hawleyite (CdS) by LDA => average volume per atom 24 A^3/atom [observed: volume = 24.81 Å³/atom (diffraction)]
cubic perovskite KO3Ta, ε_biax = -1% in the (001) plane by r²SCAN => E_strain 4.527 meV/atom, average in-plane stress (σ_xx + σ_yy)/2 (tensile > 0) -5.463 GPa
CN2NbTa2 (P3m1) by PET-OMat-S (machine-learned potential) => ΔE_f -0.9 eV atom⁻¹
BN (F-43m), -3% biaxial strain in the (110) plane by GGA-PBE => orientationally averaged effective hole mass (harmonic average) 0.532 m0, E_strain 35.33 meV/atom, average in-plane stress (σ_xx + σ_yy)/2 (tensile > 0) -33.37 GPa
B3 BeS, at p = 6 GPa by r2SCAN+D3(BJ) => average volume per atom 14 A^3/atom
CTiV (R3m) by MACE-MPA-0 (machine-learned potential) => softest optical mode frequency at q = 0 (negative if unstable) 204.7 cm-1
AsB4N3 (P-43m) by HSE06@PBE => calculated electronic band gap 1.6 eV
alpha-GeTe (R3m), at 3 GPa by B3PW91 => calculated electronic band gap 1.0 eV [observed: GeTe (R3m) at ambient pressure: optical gap = 0.5 eV]
AgSn3 (P-6m2) by PBE+D3(BJ) (remark: doubtful) => average electron speed at the Fermi level 10.01 10⁵ m/s
zincblende SZn (F-43m) by SevenNet-l3i5 (machine-learned potential) => average volume per atom 20 A^3/atom [observed: volume = 19.78 Å³/atom (diffraction)]
TaTiW2 (Pmmm) by GGA-PBE => softest optical mode frequency at q = 0 (negative if unstable) 122.3 cm-1
δ-CW by PET-OMAD-S (machine-learned potential) => average volume per atom 10 A^3/atom [observed: volume = 10.38 Å³/atom (diffraction)]
L12 YAl3 (Pm-3m) by GGA-PBEsol => calculated electronic band gap 0.0 eV
KSn (Cmcm) by GGA-PBEsol => calculated density 3.295 g/cm³, average nearest-neighbor distance 3.258 Å, unit-cell parameter a 5.441 Å, b-axis length 12.96 Å, c-axis lattice parameter 4.511 Å, mean distance d_avg of the 15 nearest atoms from the K site 4.121 Å
TiNi2Al (Fm-3m) by EAM (force field) (remark: without LO-TO splitting) => ω_max(Γ) 261 cm-1
ordered Ga0.25Al0.75As (P3m1) by mBJ => calculated lowest direct band-gap energy E_dir 1.888 eV [observed: Ga0.25Al0.75As (alloy, F-43m): smallest direct gap = 2.42 eV (300 K, Schottky barrier photoresponse)]